Computed values

[r2SCAN] Li3SiB2C2 [P3m1]: magnetization M = 0.0 μB/atom
[r2SCAN] monoclinic WScO4 [C2/m]: electronic part of the relative permittivity at the r²SCAN level = 5.76
[r²SCAN0] olivine-type MgLiPO4: average volume per atom = 10 A^3/atom [expt.: volume 10.05 Å³/atom (diffraction)]
[r2SCAN] tetragonal Hf2NaN3 [I4/mmm]: enthalpy of formation = -1.6 eV/atom
[r2SCAN] CsGeI3 [R3m]: electronic part of the relative permittivity at the r²SCAN level = 6.82
[r²SCAN+rVV10] NbVO3(OH) [Cc]: largest atom-resolved magnetic moment = 1.88 μ_B, saturation magnetization = 0.50 T, energy gain of the FM state over the most stable alternative spin configuration = 2.1 meV per magnetic atom
[r2SCAN] orthorhombic Lu3O4Cl [Cmcm]: average volume per atom = 16 A^3/atom
[r²SCAN+U] LaCrSbO6 [C2/c]: average volume per atom = 13 A^3/atom
[r²SCAN+rVV10] monoclinic Mn2CuO4 [P2/m]: calculated lowest direct bandgap = 0.87 eV
[r2SCAN] hexagonal VTiN2 [P63/mmc]: enthalpy of formation = -1.5 eV/atom
[r²SCAN+U] tetragonal V2MgO4 [I41/a]: K0 = 176 GPa
[r2SCAN] tetragonal ReSiO4 [I41md]: largest atom-resolved magnetic moment = 1.29 μ_B, saturation magnetization = 0.00 T, energy gain of the FM state over the most stable alternative spin configuration = -219 meV per magnetic atom
[linear response in PBEsol] trigonal SnTlS2 [P-3m1]: λep = 1.33
[r2SCAN] Lu4Ga2O [I4/mmm]: magnetization M = 0.0 μB/atom
[PBE linear response, Monte Carlo] tetragonal InCo4Mn2Sb [P4/mmm], transition: Curie: Curie temperature from linear response = 845 K
[r²SCAN+D4] triclinic SiNHCl7 [P1]: enthalpy of formation = -0.7 eV/atom
[r2SCAN] Rh2IrPtAl4 [P4/mmm]: mass per unit volume = 10.71 g/cm^3, energy above the lowest-energy combination of other phases = 32 meV per atom, cohesive energy = 5.85 eV/atom, Fermi-level density of states = 0.21 per eV per atom
[r2SCAN] tetragonal RuBaH8 [I-4m2]: enthalpy of formation = -0.3 eV/atom
[r2SCAN] hexagonal ScLi3S3 [P63mc]: magnetization M = 0.0 μB/atom
[r2SCAN] K2SeBr6 [Fm-3m]: average volume per atom = 32 A^3/atom [expt.: volume 30.91 Å³/atom (diffraction)]
[r2SCAN] tetragonal Pt2Ir2La2P3 [I-4m2]: magnetization M = 0.0 μB/atom
[r2SCAN] tetragonal AuCsI2Cl [I4/mmm]: enthalpy of formation = -1.0 eV/atom
[HSE06] trigonal La2Ca6O9 [P-31m]: calculated electronic band gap = 5.2 eV
[r2SCAN] rhombohedral Tc2PrNaO6 [R32]: enthalpy of formation = -2.3 eV/atom
[r2SCAN] hexagonal IrOs [P-6m2], spin polarization neglected: modulus of rigidity = 209 GPa, modulus of elasticity = 536 GPa
[PBEsol+DMFT at 600 K with a fixed double counting, paramagnetic] Fe3O4 [Imma], double counting: fixed, kelvin: 600: largest long-lived local moment of the paramagnet along a single axis from dynamical mean-field theory = 4.0 μ_B, maximum DMFT instantaneous local moment √⟨m_z²⟩ = 4.08 μ_B
[r2SCAN] tetragonal MnHfAs [P4/nmm]: enthalpy of formation = -0.7 eV/atom
[PBE] tetragonal Ni2Cs3Cl7 [I4/mmm]: average volume per atom = 28 A^3/atom
[r2SCAN] LiMnN [F-43m]: average volume per atom = 10 A^3/atom
[r²SCAN+rVV10] tetragonal Bi2TmO4Br [P4/mmm]: mass per unit volume = 9.01 g/cm^3, energy above the lowest-energy combination of other phases = -67 meV per atom
[r²SCAN+rVV10] rhombohedral Pb2EuCaLi4 [R-3m]: mass per unit volume = 6.08 g/cm^3, energy above the lowest-energy combination of other phases = 2 meV per atom, cohesive energy = 2.67 eV/atom, Fermi-level density of states = 0.10 per eV per atom
[r2SCAN] tetragonal BaAuC3N3 [P4/nmm]: mass per unit volume = 4.56 g/cm^3, energy above the lowest-energy combination of other phases = 260 meV per atom, cohesive energy = 5.55 eV/atom